{"formula": "DyBiBr₆", "sg": "C2", "xc": "rev-vdW-DF2", "remark": "4f levels left out", "calculated Eg (direct) [eV]": 3.49}
{"formula": "half-Heusler yttrium platinum antimonide", "xc": "r2SCANh", "calculated Eg (direct) [eV]": 0.92, "calculated band gap with SOC [eV]": 0.70, "ρ [g/cc]": 9.50, "energy relative to competing phases [meV per atom]": -198, "measured": "band gap = 0.16 eV (high-temperature resistivity)"}
{"formula": "yttrium orthoaluminate perovskite", "xc": "HSE06", "calculated Eg (direct) [eV]": 7.46, "ρ [g/cc]": 5.37, "energy relative to competing phases [meV per atom]": 7, "measured": "density = 5.35 g/cm³ (orthorhombic, single crystal, undoped)"}
{"formula": "LiGeF₅", "sg": "C2/c", "xc": "HSE06", "calculated Eg (direct) [eV]": 8.02}
{"formula": "BiTeO4", "sg": "Cc", "xc": "HSE06", "calculated Eg (direct) [eV]": 3.90}
{"formula": "Sc₂TiO₅", "sg": "Cmc2₁", "xc": "r2SCAN", "calculated Eg (direct) [eV]": 3.75}
{"formula": "LiBSe₂", "sg": "I4̄2d", "xc": "HSE06", "calculated Eg (direct) [eV]": 2.83, "calculated band gap with SOC [eV]": 2.79}
{"formula": "LiCuCO₃", "sg": "Ibca", "xc": "HSE06", "calculated Eg (direct) [eV]": 4.25}